{"formula": "Si2ON2", "sg": "Cmc21", "xc": "HSE06", "minimum vertical separation between the two lowest conduction bands near the CBM (HSE06, up to 5 eV) [eV]": 1.22}
{"formula": "YSc2N3", "sg": "No. 12", "xc": "HSE06", "theoretical minimum direct energy gap [eV]": 1.79, "theoretical Eg (with SOC) [eV]": 0.96}
{"formula": "LaSiO3F(10-12) surface", "sg": "No. 190", "xc": "r2SCAN", "specific surface energy [J/m2]": 1.10}
{"formula": "Cu2InGaTe2Se2", "sg": "No. 5", "xc": "HSE06 with spin-orbit coupling", "theoretical band gap Eg [eV]": 0.81}
{"formula": "silicon pyrophosphate", "sg": "No. 176", "case": "interstitial hydrogen (H_i)", "xc": "derived from the study of a defect (r2SCAN, against HSE06's band edges), and from the study of self-trapping (r2SCAN, with the carrier's self-interaction removed)", "ΔE for replacing h⁺ with H⁺ [eV]": -1.13}
{"formula": "Bi2CdTe4", "sg": "R-3m", "case": "(0001) surface", "xc": "r2SCAN+rVV10", "E_vac − E_VBM [eV]": 5.46}
{"formula": "Sc2SeS2", "sg": "Immm", "xc": "HSE06", "volume [Å^3/atom]": 22.8}
{"formula": "LiCdGe(10-2) surface", "sg": "No. 14", "xc": "r2SCAN", "E_vac − E_VBM [eV]": 3.66}
{"formula": "DyTcFe", "sg": "Imma", "xc": "r2SCAN", "E_form [eV/atom]": -0.11}
{"formula": "chalcopyrite silver gallium selenide", "xc": "a search for surface states (r2SCAN+rVV10)", "remark": "may differ on a face or cut of like energy", "theoretical extent of unoccupied surface states into the band gap [eV]": 0.00, "theoretical extension of filled surface states into the gap from the valence band edge [eV]": 0.00, "theoretical part of the energy gap Eg taken up by surface states [eV]": 0.00}
{"formula": "C40 niobium disilicide(21-31) surface", "sg": "No. 181", "xc": "r2SCAN", "specific surface energy [J/m2]": 2.18}
{"formula": "Sr5W3O14", "sg": "No. 41", "case": "scandium-on-strontium substitution (Sc_Sr)", "xc": "the study of a defect in HSE06 (with r2SCAN's lattice and size correction)", "EC − ED (HSE06) [eV]": 0.66, "HSE06-calculated depth ΔE of the deepest defect level from the closer of Ec and Ev [eV]": 0.69}
{"formula": "double perovskite Ca2ZnWO6(11-3) surface", "xc": "r2SCAN", "specific surface energy [J/m2]": 1.06}
{"formula": "Ta2Pd3S8(110) surface", "sg": "No. 55", "xc": "r2SCAN+rVV10", "electron affinity Eea calculated with a semilocal XC functional [eV]": 4.77, "semilocal ionization energy [eV]": 5.70}
{"formula": "Rb4In2Te5", "sg": "No. 2", "xc": "r2SCAN+rVV10", "compression modulus [GPa]": 15}
{"formula": "K2MgF4", "sg": "I4/mmm", "xc": "a hybrid's calculation of manganese's light (HSE06 ΔSCF on r2SCAN+U's structure, scaled to measurement)", "luminescence energy of divalent manganese [eV]": 2.038}
{"formula": "Li4TaO5", "sg": "No. 87", "xc": "r2SCAN", "remark": "with most of the surface rearranged", "{001} Wulff area fraction [%]": 0.0}
{"formula": "Ba4TiIrO8", "sg": "No. 65", "xc": "r2SCAN", "E_form [eV/atom]": -2.72}
{"formula": "B3 magnesium telluride", "xc": "r2SCAN, over all directions", "effective mass of electrons [m_0]": 0.21}
{"formula": "Rb3Na", "sg": "No. 194", "xc": "r2SCAN+rVV10", "compression modulus [GPa]": 3}
{"formula": "scandium phosphate", "sg": "No. 62", "xc": "r2SCAN+U", "modulus of rigidity [GPa]": 40, "Young's modulus (Y) [GPa]": 95}
{"formula": "CaMg8", "sg": "No. 139", "xc": "r2SCAN", "volume [Å^3/atom]": 24.4}
{"formula": "La2TlIn(111) surface", "sg": "No. 123", "xc": "r2SCAN", "specific surface energy [J/m2]": 0.84}
{"formula": "CuInGeSe4", "sg": "No. 82", "xc": "r2SCAN+rVV10", "net spin moment [μB per atom]": 0.00}
{"formula": "HgAu2GeSeS3", "sg": "No. 8", "xc": "r2SCAN", "ρ_calc [g/cm³]": 7.17, "formation energy with respect to competing phases [meV/atom]": 107, "crystal binding energy relative to isolated atoms [eV/atom]": 2.96}
{"formula": "K3NpO4(O2)", "sg": "No. 14", "xc": "r2SCAN", "volume [Å^3/atom]": 17.0}
{"formula": "MgMnGe", "sg": "P4/nmm", "xc": "r2SCAN", "theoretical band gap Eg [eV]": 0.00}
{"formula": "Zr5Ga3C", "sg": "P63/mcm", "case": "(10-10) surface", "xc": "r2SCAN", "specific surface energy [J/m2]": 1.73}
{"formula": "ScFeGe", "sg": "P-62m", "case": "(11-21) surface", "xc": "RPBE", "RPBE-calculated oxygen adsorption energy ΔE_O* [eV]": -2.385}
{"formula": "Fe14InSi", "sg": "No. 123", "xc": "r2SCAN", "ρ_calc [g/cm³]": 7.71, "formation energy with respect to competing phases [meV/atom]": 130, "crystal binding energy relative to isolated atoms [eV/atom]": 4.46, "DOS(EF) [per eV per atom]": 0.58}
{"formula": "Ca2TiO4", "sg": "No. 139", "xc": "r2SCAN+rVV10", "E_surf of the energetically most favourable (001) termination [J/m2]": 1.246}
{"formula": "MnFe4SiB2", "sg": "No. 12", "case": "elements: metals", "xc": "r2SCAN", "lowest E_f (antisite pair) [eV]": -0.03}